Ru4GeSi3 [R3], +0.75% uniaxial strain along [0001] by DFT (PBE) → mean transverse strain -0.184 %
ReWS3Te [P2_1/m] by rVV10 → volume 20.6 Å³/atom
HfTaCN [P3m1] by DFT (PBEsol) → energy of formation -0.84 eV/atom
C14 Fe2Ti by r2SCAN meta-GGA (remark: doubtful) → density of states within about 0.4 eV of the Fermi level 0.685 states/eV per atom, spin polarisation near the Fermi level -11.77 %, largest spin moment on one atom 2.204 μB; vs observed: ordered moment = 1.4 μB (for Fe, the largest, on the 6h site, at 4 K)
pretulite (scandium orthophosphate) by r2SCAN meta-GGA (remark: doubtful: it includes the strain energy of another functional's geometry) → energy of formation -3.21 eV/atom
SbRb3 [Fm-3m], on the lattice of SbK3 by DFT (PBE) (remark: doubtful) → mean electronic relative permittivity 6.902, long-wavelength refractive index (mean over directions) 2.627
SnSiSe4 [C2] by DFT (PBEsol) → hole mass (harmonic mean over directions) 0.933 m_e
VSeTe [P-6m2] by rev-vdW-DF2 → density of states within about 0.2 eV of the Fermi level 0.686 states/eV per atom, spin polarisation near the Fermi level -24.09 %, largest spin moment on one atom 0.806 μB